Calculated properties

1. B1 N1 Sc3 in R-3m, No. 166: DFT (PBEsol) bulk modulus 109 GPa
2. Cl2 Cs4 O1 in Cmmm, No. 65: DFT (r2SCAN) electronic permittivity by r2SCAN 2.52
3. MgCu2Ga intermetallic in P63/mmc, No. 194: DFT (r2SCAN) spin polarisation of the current, negative for the minority spin 0.00 %, lowest plasma frequency of any direction 5.55 eV, highest plasma frequency of any direction 7.80 eV, resistivity times mean free path 10.7 10⁻¹⁶ Ω m², resistivity times mean free path, along the best axis 9.2 10⁻¹⁶ Ω m², resistivity times mean free path, along the worst axis 16.1 10⁻¹⁶ Ω m²
4. Al3 Cs3 O1 S1 Se4 in P-1, No. 2: DFT (r2SCAN) shear modulus 6 GPa, Young's modulus 16 GPa
5. cadmium indium sulfide (CdIn2S4) in P-42m, No. 111: DFT (r2SCAN) density 4.28 g/cm³, cohesive energy 3.30 eV/atom [observed: CdIn2S4 (spinel, Fd-3m): density 4.93 g/cm³]
6. calcium iron nitride (Ca3Fe2N4) in C2/c, No. 15, temperature: 300: Boltzmann equation in PET-OMat, on a structure that the potential relaxed and DFT didn't mean lattice thermal conductivity at 300 K by the Boltzmann equation in a learned potential 4.83 W/(m K), lattice thermal conductivity in its best direction at 300 K by the Boltzmann equation in a learned potential 5.25 W/(m K), lattice thermal conductivity in its worst direction at 300 K by the Boltzmann equation in a learned potential 4.30 W/(m K), ratio of the best direction's lattice thermal conductivity to the worst's at 300 K by the Boltzmann equation in a learned potential 1.22, mean lattice thermal conductivity with one isotope of each element at 300 K by the Boltzmann equation in a learned potential 4.85 W/(m K), mean width of the phonons, as a share of their frequency, at 300 K by the Boltzmann equation in a learned potential 2.40 %
7. beryllium iridium oxide (Be4IrO7) in F-43m, No. 216: DFT (r2SCAN) net moment 0.00 μB per atom
8. Hf3TlN in Cmcm: DFT (r2SCAN) shear modulus 75 GPa, Young's modulus 192 GPa
9. zirconium titanium nitride (Zr7TiN8) in Fm-3m, No. 225: a learned potential, on a structure that the potential relaxed and DFT didn't volume by a learned potential, on a structure that it relaxed and DFT didn't 11.57 Å³ per atom, formation energy by a learned potential, on a structure that it relaxed and DFT didn't -1.873 eV per atom, energy above rivals by a learned potential, on a structure that it relaxed and DFT didn't 24 meV per atom
10. Sc3Zr4Tc16Zn intermetallic in P3m1, No. 156: DFT (PBEsol) volume 16.4 Å³ per atom
11. copper vanadium selenide (Cu3VSe4) in P-43m, No. 215, temperature: 300: Boltzmann equation in r²SCAN mean lattice thermal conductivity in r2SCAN at 300 K 7.3 W/(m K), lattice thermal conductivity in its worst direction at 300 K by the Boltzmann equation in r2SCAN 7.34 W/(m K), ratio of the best direction's lattice thermal conductivity to the worst's at 300 K by the Boltzmann equation in r2SCAN 1.00, mean width of the phonons, as a share of their frequency, at 300 K by the Boltzmann equation in r2SCAN 1.27 %, share of the lattice thermal conductivity that is tunnelling between modes at 300 K by the Boltzmann equation in r2SCAN 0.94 % [observed: thermal conductivity 4.27 W/(m K) (295 K, laser flash)]
12. Ag2 Si1 Te4 Zn1 in I-42m, No. 121, temperature: 600, bands: hse06, carriers: holes, doping: 19: phonons at Γ and the response to a field (r²SCAN) static permittivity, as AMSET was given it 12.2, polar phonon's effective energy 21 meV